Calculated properties

According to GFN1-xTB (tight binding), ZrMoS4 in P-6m2 (remark: doubtful: it relaxed to a cell whose proportions differ from the given one's by over 8%) has a compression modulus of 53 GPa.
Experiment gives SrTiO3 (Pm-3m) a bulk modulus of 168.6 GPa (pulse-echo ultrasonics at ambient conditions). At the r²SCAN level, cubic SrTiO3 in Pm-3m shows a compression modulus of 189 GPa.
At the PET-OMat-S (machine-learned potential) level, NbO5V in Cc, no. 9 shows a compression modulus of 100 GPa.
At the MACE-MPA-0 (machine-learned potential) level, Al2CoCu in P4/mmm, no. 123 shows a compression modulus of 157 GPa.
Experimentally, CdS (P63mc) has a bulk modulus of 62 GPa. At the GGA-PBE level, zinc-blende CdS in F-43m, no. 216 shows a compression modulus of 54 GPa.
According to GGA-PBEsol, CaMgO4 in P21/c has a compression modulus of 114 GPa.
At the SevenNet-0 (machine-learned potential) level, HfNbO6Sr2 in P21/c, no. 14 shows a compression modulus of 151 GPa.
According to PET-OMat-S (machine-learned potential), PbCdSnSe3 in Cm has a compression modulus of 35 GPa.
At the MACE-MPA-0 (machine-learned potential) level, PtPdNi2SiGe3 in Pm shows a compression modulus of 129 GPa.
According to GGA-PBEsol, Al2Ga2GeO8 in C2/m, no. 12 has a compression modulus of 168 GPa.
In experiments on Ge (Fd-3m), the bulk modulus is 75 GPa (4-coordinated). According to AM05, Ge has a compression modulus of 66 GPa.
According to GGA-PBEsol, HfN2OTi2 in I4mm, no. 107 has a compression modulus of 264 GPa.
According to MACE-MPA-0 (machine-learned potential), Mg2CdZnO4 in C2/m has a compression modulus of 142 GPa.
At the rigid-ion Morse (force field) level, GeMg2O6Ti in R3, no. 146 shows a compression modulus of 175 GPa.
As measured, CSi (phase not stated) has a bulk modulus of 224 GPa. At the RPBE level, rock-salt CSi in Fm-3m, no. 225 shows a compression modulus of 241 GPa.
According to PET-OMat-S (machine-learned potential), Al3Ga3As4Sb2 in Cm has a compression modulus of 57 GPa.
According to DFT-LDA, Cd2O7V2 in C2/m, no. 12 has a compression modulus of 104 GPa.
According to PET-OMat-S+D3(BJ) (machine-learned potential), S4SnZr in P2/m, no. 10 has a compression modulus of 40 GPa.
At the PET-OMat-S+D3(BJ) (machine-learned potential) level, BiSb7Te12 in R3m, no. 160 shows a compression modulus of 28 GPa.
At the PET-OMat-S+D3(BJ) (machine-learned potential) level, F6KMn2Rb in Fm-3m, no. 225 (remark: not the ground state) shows a compression modulus of 62 GPa.
According to MACE-MPA-0+D3(BJ) (machine-learned potential), AlNbO8ScTa in Cm, no. 8 has a compression modulus of 167 GPa.
According to GGA-PBE, Ta2AsP in Imm2 has a compression modulus of 190 GPa.
According to EAM (force field), CoFeNiPd in Pmmm, no. 47 has a compression modulus of 155 GPa.
According to PET-OMat-S (machine-learned potential), Cs3RbGa4S8 in C2 has a compression modulus of 13 GPa.
At the SevenNet-l3i5 (machine-learned potential) level, Ag2CuIn8Ni in P422, no. 89 shows a compression modulus of 57 GPa.
At the GGA-PBEsol level, As3Ga4Sb in P-43m, no. 215 shows a compression modulus of 64 GPa.
According to GGA-PBEsol, Ag3Pd in Pm-3m, no. 221 has a compression modulus of 137 GPa.
At the r²SCAN level, SeTeZn2 in P-4m2, no. 115 shows a compression modulus of 56 GPa.
According to MACE-MPA-0 (machine-learned potential), C3Ge2Si5 in I-4m2, no. 119 (remark: doubtful: it relaxed to a cell whose proportions differ from the given one's by over 8%) has a compression modulus of 132 GPa.
At the GGA-PBE level, GeSiTi2 in C2/m, no. 12 shows a compression modulus of 123 GPa.
At the GGA-PBE level, Au2NiPd in P4/mmm, no. 123 shows a compression modulus of 156 GPa.
At the MACE-MPA-0 (machine-learned potential) level, As4In5P in R3m, no. 160 shows a compression modulus of 56 GPa.